Calculated properties

Compound	Space group	System	expt.	Theory	Remark	Result
rhombohedral AuBaCaGa	R3m	-	-	HSE06	doubtful	average band velocity magnitude at E$_{F}$ 4.356 10⁵ m/s
InTe	R-3m	-0.8% biaxial strain in the (0001) plane	unstrained InTe (Fm-3m): volume 29.22 Å³/atom (diffraction)	rev-vdW-DF2	-	average volume per atom 36 Å³ per atom
rhombohedral cesium trifluoride (CsF$_{3}$)	R-3m	-	-	r2SCAN	doubtful	harmonic average of the effective mass of holes over crystal directions 5.972 m₀
Mg2Mn2S3Te	Pm	-	-	PBEsol	-	maximum spin magnetic moment on a single atom 3.691 Bohr magnetons